Calculated properties

1. Ba3Mn2O8 (space group R-3m), under uniaxial strain of +1.5% in the [0001] direction: RPBE largest on-site spin moment 1.586 Bohr magnetons
2. Heusler MnNi2Sb (space group Fm-3m): DFT (PBEsol) largest on-site spin moment 3.478 Bohr magnetons
3. Cr3InN4 (space group Pm-3m): DFT (LDA) (remark: not the ground state) largest on-site spin moment 2.389 Bohr magnetons
4. SrCaTiMnO6 (space group Pmmm): DFT (PBEsol) largest on-site spin moment 2.569 Bohr magnetons
5. Fe4AlGaO8 (space group F-43m): DFT (PBEsol) largest on-site spin moment 3.822 Bohr magnetons
6. LiCrS2 (space group C2/m): hybrid DFT (HSE06) largest on-site spin moment 2.974 Bohr magnetons; vs experiment: LiCrS2 (P-3m1): ordered moment = 2.26 μB (powder, for Cr, neutron diffraction)
7. CoZnTe2 (space group P-4m2): hybrid DFT (HSE06) largest on-site spin moment 2.352 Bohr magnetons
8. Mg2YNi9 (space group R-3m): DFT (PBE) largest on-site spin moment 0.250 Bohr magnetons
9. LaCoIn4 (space group Cmcm): DFT (PBE) largest on-site spin moment 0.000 Bohr magnetons
10. RhSbCo2O6 (space group R3): DFT (r2SCAN) largest on-site spin moment 2.650 Bohr magnetons
11. VNbO4 (space group I-4m2): PBE+U largest on-site spin moment 1.847 Bohr magnetons
12. Mn2Zn2Ga2O7 (space group P63/mmc): PBE+U largest on-site spin moment 4.570 Bohr magnetons
13. NaLiFe2F6 (space group Amm2), +1% uniaxial strain along [100]: PBEsol+U largest on-site spin moment 3.755 Bohr magnetons
14. BeCe2As2Te (space group P-6m2), at 3 GPa: RPBE+D3 largest on-site spin moment 0.883 Bohr magnetons
15. Re4Ni8Ga3Ge (space group R-3m): DFT (PBE) largest on-site spin moment 0.010 Bohr magnetons
16. V3Zn2C (space group P4132): DFT (PBE) largest on-site spin moment 0.000 Bohr magnetons
17. Ni4Nb4Ge7 (space group I4/mmm): DFT (PBE) largest on-site spin moment 0.000 Bohr magnetons
18. VP2O7 (space group P21/c), (001) biaxial strain, ε∥ = -2.4%, ε⊥ = 0: DFT (PBEsol) largest on-site spin moment 0.800 Bohr magnetons, elastic strain energy 5.970 meV per atom, mean biaxial stress (tension positive) -2.966 GPa
19. Fe2GaO4 (space group Imma): DFT (PBEsol) largest on-site spin moment 3.576 Bohr magnetons
20. Li2CoCl4 (space group Cmmm): DFT (PBEsol) largest on-site spin moment 2.475 Bohr magnetons; vs experiment: ordered moment = 2.1 μB (for Co, 1.5 K, zero-field neutron powder diffraction)
21. La3VO6 (space group Cmc21): PBE+U largest on-site spin moment 1.850 Bohr magnetons
22. CoZn3O4 (space group Pm): PBEsol+U largest on-site spin moment 2.715 Bohr magnetons
23. LiCuVO4 (space group Imma), (010) biaxial strain, ε∥ = -4.5%, ε⊥ = 0: DFT (LDA) (remark: doubtful: it relaxed to a cell whose proportions differ from the given one's by over 8%) largest on-site spin moment 0.507 Bohr magnetons, elastic strain energy 38.97 meV per atom, mean biaxial stress (tension positive) -19.04 GPa; vs experiment: unstrained LiCuVO4 (orthorhombically distorted inverse spinel, Imma): ordered moment = 0.31 μB (single crystal, for Cu, elastic neutron diffraction)
24. EuCd2As2 (space group P-3m1): DFT (PBE) largest on-site spin moment 6.599 Bohr magnetons